Computed values

When GaBN2 (No. 187) is calculated with DSH, the calculated lowest direct band-gap energy E_dir is 3.947 eV. When LuInS3 (Cmc21) is calculated with r²SCAN+D3(BJ), the calculated lowest direct band-gap energy E_dir is 2.333 eV. We ran r2SCAN on AuCdAlTe3 (Cm) and found that its calculated lowest direct band-gap energy E_dir is 0.338 eV. In the lab, V2O5 (Pmmn) shows a smallest direct gap of 2.3 eV (powder, diffuse reflectance). When V2O5 (No. 62) is calculated with HSE06, the calculated lowest direct band-gap energy E_dir is 3.692 eV and the median of the energy distribution of optical transitions is 7.358 eV. We ran DD-RSH-CAM on C2N2Te3 (No. 62) and found that its calculated lowest direct band-gap energy E_dir is 3.004 eV. We ran HISS on AlGa4NP4 (R3m) (-4.5% biaxial strain in the (0001) plane) and found that its calculated lowest direct band-gap energy E_dir is 1.061 eV. When CaAg2TiSSe3 (No. 1) is calculated with PBEsol, the calculated lowest direct band-gap energy E_dir is 0.536 eV. We ran N12 on C6BrI2N3O6 (No. 5) and found that its calculated lowest direct band-gap energy E_dir is 1.674 eV.